Measurements on unstrained AgAlO2 (P63/mmc) find a volume of 11.09 Å³/atom (diffraction). At the DFT (PBEsol) level, delafossite silver aluminate [R-3m] ([1-100] axis strained uniaxially by -0.8%) shows a volume of 11.0 Å³ per atom. At the r2SCAN meta-GGA level, PbMg5Se4Te2 [P3m1] shows a volume of 30.6 Å³ per atom. At the SG4 level, BaO12Sr3Ti4 [Amm2] shows a volume of 12.1 Å³ per atom. At the PET-OMAD-S (machine-learned potential) level, BiI6InK2 [R3] shows a volume of 45.1 Å³ per atom. According to MACE-MPA-0 (machine-learned potential), Co9Fe2Pd [P3m1] ([0001] axis strained uniaxially by +2%) has a volume of 11.8 Å³ per atom. According to DFT (PBEsol), AuO6Sb3 [P2/m] has a volume of 14.8 Å³ per atom. At the HSE06 hybrid DFT level, LaInS2 [R-3m] (at 1 GPa) shows a volume of 28.4 Å³ per atom. According to r2SCAN meta-GGA, La2ScTe [Cmme] has a volume of 34.0 Å³ per atom.